Calculated properties

With r²SCAN, we obtain for rhombohedral Zn₂InSbO₆ (R3, no. 146) a mean atomic volume of 11.4 Å3/atom.

With r²SCAN, we obtain for tetragonal Hf₁₆Ti₁₆BC₃₁ (P4/mmm, no. 123) (ISPIN = 1) a mean atomic volume of 11.4 Å3/atom.

With r²SCAN, we obtain for Sm2CoC (Immm) a mean atomic volume of 21.9 Å3/atom.

Calculations on monoclinic Sr₁₆Sc₁₅SbO₄₀ (Cm, no. 8) with r²SCAN yield a mean atomic volume of 14.7 Å3/atom.

Calculations on tetragonal AgZn₂BO₄ (I4̄2m, no. 121) with r²SCAN yield a mean atomic volume of 10.4 Å3/atom.

Calculations on monoclinic K₃GaS₃ (P2₁/c, no. 14) with r²SCAN yield a mean atomic volume of 28.8 Å3/atom.

With r²SCAN, we obtain for tetragonal Sr₂NiIrO₆ (I4/m, no. 87) a mean atomic volume of 12.1 Å3/atom.

Calculations on Ga3AlSbAs3 (R3m) (no spin) with r²SCAN+rVV10 yield a mean atomic volume of 24.0 Å3/atom.

With r²SCAN, we obtain for Ce2Co3Ge5 (Ibam) a mean atomic volume of 16.7 Å3/atom.

Calculations on hexagonal Ba₃LaIr₂O₉ (P6₃/mmc, no. 194) with r²SCAN yield a mean atomic volume of 15.4 Å3/atom.

With HSE06, we obtain for monoclinic Pb₂WO₅ (C2/m, no. 12) a mean atomic volume of 18.3 Å3/atom.

Calculations on cubic calcium difluoride with r²SCAN+rVV10 yield a mean atomic volume of 13.2 Å3/atom. When it is measured, the volume is 13.50 Å³/atom (100 K, diffraction).